compound  space group  system  theory  remark  result  expt.
Nb3B4  C2/m  Hf substituting for Nb (7-fold site), 1 in 15  r²SCAN  -  cell length a 4.569 Å; unit-cell edge length b 14.13 Å; length of lattice vector c 3.146 Å; average distance from the dopant site to its 7 nearest neighbors 2.441 Å; relative change in volume per atom 0.632 %  -
MgCd4S3Te2  Cm, No. 8  -  HSE06  -  calculated band gap Eg 0.99 eV  -
WMo2VSe8  P3m1, No. 156  neutral W self-interstitial (W_{i}), 36-atom cell  r²SCAN+rVV10  -  electronic density of states near the Fermi level (within about 0.4 eV) 0.081 states/eV per atom; total spin moment per cell 0.000 μB; maximum site-projected spin moment 0.000 μB  -
Ti3AlC  Cmcm, No. 63  N replacing C (N_{C}), 1 in 6  r²SCAN  -  electronic density of states near the Fermi level (within about 0.4 eV) 0.623 states/eV per atom  -
Rb2TeO4  I4/mmm  neutral O vacancy (next to 1 Te), 35-atom cell, from the pure elements  r²SCAN+rVV10  -  formation energy E_f 1.69 eV  -
WNi2  P6/mmm  -  MACE-MPA-0 (machine-learned potential)  -  incompressibility 268 GPa  -
cadmium diphosphide  Pna2_1, No. 33  Br replacing P (Br_{P}) (site 2 of 2), 1 in 16  HSE06  -  calculated largest energy gap near the Fermi level 1.881 eV; calculated energy gap between occupied and unoccupied states 1.881 eV  undoped CdP2 (phase not stated): band gap 2.02 eV
CoAl11  P-3m1, No. 164  neutral Al-site vacancy (V_{Al}) (site 4 of 6), 48-atom cell  HSE12s  doubtful  total spin moment per cell 6.712 μB  -
Zr3SnSi  Cmmm, No. 65  -  r²SCAN  -  mean atomic volume 20.8 A^3/atom  -
Cu2ZnCdGa2S6  P1, No. 1  -  r²SCAN+D4  -  effective mass of electrons 0.17 m_0  -
β-gallium(II) sulfide  -  -  rVV10  -  calculated largest energy gap near the Fermi level 1.072 eV; calculated energy gap between occupied and unoccupied states 1.072 eV  band gap 2.55 eV (derivative of transmittance and reflectance spectra)
Y3CoAl3Sn2  P-62m, No. 189  -  PBEsol  -  electronic density of states near the Fermi level (within about 0.2 eV) 0.335 states/eV per atom; Hill-averaged shear modulus GH 60.70 GPa; E_VRH 147.2 GPa; C11 143.1 GPa; C12 47.41 GPa; C13 57.10 GPa  -
Cu3AlTe4  I-42m  -  PBEsol  -  mean atomic volume 25.6 A^3/atom  -
PrNiON  Pmmm, No. 47  -  PBEsol+DMFT  -  long-time d-shell moment in the paramagnet (maximum over sites) 0.167 μB; largest instantaneous d-electron local moment 1.060 μB; mass enhancement factor 1.289  -
MnSnSb2O8  Cmmm  -  HSE06  not the ground state  maximum site-projected spin moment 4.368 μB  -
Ag3TaSSe3  R3m  Mg substituting for Ag, 1 in 12  r²SCAN+rVV10  -  total spin moment per cell 1 μB; maximum site-projected spin moment 0.333 μB  -
ZnCrPO5  P-1, No. 2  neutral Zn-site vacancy (V_{Zn}), 32-atom cell  r²SCAN  -  avg. 1NN radial relaxation around the defect (+ outward, − inward) 0.133 Å; largest displacement magnitude among host-lattice atoms 0.206 Å  -
W3Mo3Ru7  R3m  neutral Mo vacancy (next to 2 Mo and 6 Ru), 52-atom cell  PBEsol  -  electronic density of states near the Fermi level (within about 0.4 eV) 1.012 states/eV per atom  -
ScHfAg  Pnma  (010) surface, 9.5 Å film  HSE06  -  calculated band gap Eg 0.00 eV  -
ScPd2Ag  P4/mmm, No. 123  neutral Pd-on-Ag antisite defect (Pd_{Ag}), 32-atom cell, from the pure elements  optPBE-vdW  -  formation energy E_f -1.31 eV  -
U2SbN2  I4/mmm, No. 139  -  r²SCAN+SOC  -  electronic density of states near the Fermi level (within about 0.4 eV) 0.795 states/eV per atom; maximum site-projected spin moment 1.496 μB; maximum absolute m_orb over all atomic sites 1.218 μB  -
In4Ga3AlP8  Cm, No. 8  neutral Ga-site vacancy (V_{Ga}) (site 1 of 2), 32-atom cell  r²SCAN+rVV10  -  total spin moment per cell 1.062 μB; maximum site-projected spin moment 0.411 μB  -
Mg2Al2S3Te2  P-3m1, No. 164  -  PET-MAD-S 1.6+D3(BJ) (machine-learned potential)  -  lowest ω_opt(Γ) (< 0 if imaginary) 32.04 1/cm  -
Ta3W3Mo  R3m  neutral Ta vacancy (next to 2 Ta and 6 W), 28-atom cell  r²SCAN+SOC  -  electronic density of states near the Fermi level (within about 0.4 eV) 0.664 states/eV per atom  -
AuAsO4  C2/c, No. 15  -  PBEsol  doubtful: it relaxed to a cell whose proportions differ from the given one's by over 8%  mean atomic volume 15.7 A^3/atom  -
La3Co2Si2N3 (100)  I4/mmm, No. 139  7.5 Å film  r²SCAN  -  γ_surf 1.67 J/m^2  -
NaBTiO4 (100)  I-4, No. 82  12.3 Å film  HSE06  -  γ_surf 1.87 J/m^2  -
NiCu2Al (100)  I-4m2, No. 119  7.2 Å film  r²SCAN+rVV10  -  γ_surf 2.18 J/m^2  -
Mg3Ga2Si3N8  P-4, No. 81  Al replacing Ga (Al_{Ga}) (site 1 of 2), 1 in 4  r²SCAN  -  cell length a 4.506 Å; length of lattice vector c 8.452 Å; average distance from the dopant site to its 4 nearest neighbors 1.885 Å; relative change in volume per atom -0.561 %  -
Cs2SCl4Br2 (101)  I4/mmm, No. 139  11.9 Å film  PBEsol  -  EA 4.04 eV  -
Pd2Au2AgCu2  C2/m  (001) surface, 17.7 Å film  PBEsol  -  work function φ 4.89 eV  -
Na2AgPO4  I-42m, No. 121  -  SevenNet-0 (machine-learned potential)  -  incompressibility 55 GPa  -